Simulation summary

Within r²SCAN, ScAu6Zn6 (Immm) (remark: metallic, and in good metals electrons carry most of the heat) is found to have a bulk-to-shear modulus ratio of 3.96, a P-wave velocity VP of 3.43 km s⁻¹, a transverse sound velocity of 1.49 km s⁻¹, an average sound velocity of 1.68 km s⁻¹, a ΘD of 198 K and a minimum phonon thermal conductivity of 0.56 W m-1 K-1. MnTeSe (F-43m) was studied in r²SCAN, where its ΔEf equals -0.54 eV/atom. ZrCoNi (Imma) was studied in r²SCAN, where its ρλ along the worst axis equals 19.2 ×10⁻¹⁶ Ω m². Within r²SCAN, B2 PdAl is found to have a wavelength at the reflectance minimum of 500 nm and a reflectance at the local minimum of the reflection spectrum of 15 %. Within r²SCAN, BaMg2Pd2Ga2 (R-3m) is found to have a ΔEf of -0.55 eV/atom. Within HSE06, rocksalt lutetium monobismuthide (Fm-3m) is found to have a calculated electronic band gap of 0.00 eV. Measurements on LuBi (Fm-3m) find a band gap of 0 eV (metallic, no gap). Within r²SCAN, SrCa3Sn12 (P4/mmm) is found to have an interband contribution to ε2 at 3 eV of 6.2 and an interband contribution to ε2 at 5 eV of 5.0. SrMg10Pd2 (Fmmm) was studied in r²SCAN, where its perceptual lightness L* equals 89, its CIELAB red-green coordinate a* equals -1, its b* value equals 3 and its CIELAB chroma C* equals 4. Within r²SCAN, CrNi9Cu2 (P4/mmm) is found to have a calculated electronic band gap of 0.00 eV. Pd3RhTe2 (Ibam) was studied in r²SCAN, where its mean Bader charge on palladium atoms equals -0.11 e, its mean Bader charge on rhodium atoms equals -0.14 e and its mean Bader charge on tellurium atoms equals 0.24 e. Sb2PoSe2 (R3m) was studied in HSE06, where its calculated electronic band gap equals 0.66 eV. Within r²SCAN+U+rVV10, KAgMnCl4 (P2_1/m) is found to have a shortest Mn–Cl bond length of 2.33 angstrom, a shortest Ag–Cl bond length of 2.56 angstrom and a shortest K–Cl bond length of 3.08 angstrom. Ta2Co2Pd (P4/mbm) was studied in r²SCAN + SOC, where its anisotropy constant K equals -0.23 MJ/m³ and its anisotropy energy E_ani equals -0.052 meV per magnetic atom. C13H14N2O3 (P-1) was studied in r²SCAN+rVV10, where its hole effective mass along the a axis equals 1.0 m_e and its effective mass of holes in a direction inclined at 8° to [01−1] equals 45 m_e. Within r²SCAN, Rb2Hg(HF2)F4 (C2/m) is found to have a V/N of 16.4 Å3/atom. Within r²SCAN, Y6Pt2Se3S (C2/m) is found to have an absorption cross section per unit volume of a small sphere in water from 400 to 700 nm of 13 μm²/μm³ and an absorption cross section per unit volume of a small sphere in water from 700 to 1350 nm of 16 μm²/μm³.